Computed values

rock-salt ZrN in Fm-3m; GGA-PBEsol; average volume per atom 11.8 Å³ per atom [lab value: volume = 11.99 Å³/atom (diffraction)]
Li₃P in P6/mmm; r2SCAN+D3(BJ); average volume per atom 19.4 Å³ per atom [lab value: Li3P (P63/mmc): volume = 14.63 Å³/atom (167 K, diffraction)]
tellurantimony (Sb₂Te₃); PBE+D3(BJ); average volume per atom 31.5 Å³ per atom [lab value: volume = 31.97 Å³/atom (302 K, diffraction)]
PtIn2 in Fm-3m; GGA-PBE; average volume per atom 22.5 Å³ per atom [lab value: volume = 21.48 Å³/atom (diffraction)]
BiSb₃Se₆ in Cm; PBE+D3(BJ); average volume per atom 26.7 Å³ per atom
BiSbSe₂Te in P2/m; SevenNet-0+D3(BJ) (machine-learned potential); average volume per atom 28.9 Å³ per atom
CdH2O2 in P-3m1; optB88-vdW; average volume per atom 10.3 Å³ per atom [lab value: CdH2O2 (Cm): volume = 9.85 Å³/atom (diffraction)]
Se in Pbam; PBE+D3(BJ); average volume per atom 23.0 Å³ per atom [lab value: Se (P21/c): volume = 30.13 Å³/atom (diffraction)]
Al₂Ti in I4₁/amd; DFT-LDA; average volume per atom 15.1 Å³ per atom [lab value: Al2Ti (Cmmm): volume = 16.09 Å³/atom (diffraction)]
orthorhombic FeB₄; GGA-PBE; average volume per atom 7.2 Å³ per atom [lab value: volume = 7.28 Å³/atom (diffraction)]
Ti₄Ge₂Ni₅Si in C2; GGA-PBEsol; average volume per atom 13.1 Å³ per atom
PbSn in Pmma; SevenNet-l3i5 (machine-learned potential); average volume per atom 41.5 Å³ per atom
NbYO₄ in P2/c; r²SCAN; average volume per atom 12.2 Å³ per atom [lab value: NbYO4 (C2/c): volume = 12.22 Å³/atom (diffraction)]
WCaO₄ in I4₁/a; r²SCAN; average volume per atom 13.0 Å³ per atom [lab value: volume = 13.03 Å³/atom (diffraction)]
ZnCdO2 in P-4m2; MACE-MPA-0 (machine-learned potential); average volume per atom 14.5 Å³ per atom
As₂S₃ in C2/m; PET-MAD-S 1.6+D3(BJ) (machine-learned potential) (remark: doubtful: it relaxed to a cell whose proportions differ from the given one's by over 8%); average volume per atom 22.4 Å³ per atom [lab value: As2S3 (P21/c): volume = 23.14 Å³/atom (diffraction)]
CdZnC₂O₆ in R3̄; GGA-PBEsol; average volume per atom 10.4 Å³ per atom
NiPtV in Imm2; GGA-PBE; average volume per atom 13.1 Å³ per atom
zinc-blende GaP in F4̄3m; PBE+D3; average volume per atom 20.6 Å³ per atom [lab value: volume = 20.24 Å³/atom (diffraction)]
AlGa₄SbAs₄ in Cm; optB88-vdW; average volume per atom 25.2 Å³ per atom
Mg₂Ge₃O₈ in C2/m; MACE-MPA-0+D3(BJ) (machine-learned potential); average volume per atom 10.5 Å³ per atom
Nb₃TaO₁₀ in Cm; DFT-LDA; average volume per atom 13.5 Å³ per atom
TiWC₂ in R3̄m; MACE-MPA-0 (machine-learned potential); average volume per atom 10.2 Å³ per atom
Ru₃Ni in Pm3̄m; PET-OMat-S (machine-learned potential); average volume per atom 13.1 Å³ per atom
L12 AuAg₃; WC; average volume per atom 16.8 Å³ per atom
SiGe in Pm; GGA-PBE; average volume per atom 22.1 Å³ per atom
Si₅Ge₃ in P4̄3m; GGA-PBEsol; average volume per atom 21.1 Å³ per atom
ZnO in F4̄3m; revPBE; average volume per atom 12.6 Å³ per atom [lab value: ZnO (P63mc): volume = 11.80 Å³/atom (diffraction)]
InSbTe₃ in Cc; GGA-PBE; average volume per atom 38.5 Å³ per atom
half-Heusler PtTiGe in F4̄3m; GGA-PBEsol; average volume per atom 17.3 Å³ per atom
WFe in Pm3̄m; GGA-PBE; average volume per atom 13.7 Å³ per atom
Pb2RuFeO6 in Fm-3m; MACE-MPA-0 (machine-learned potential) (remark: not the ground state); average volume per atom 12.7 Å³ per atom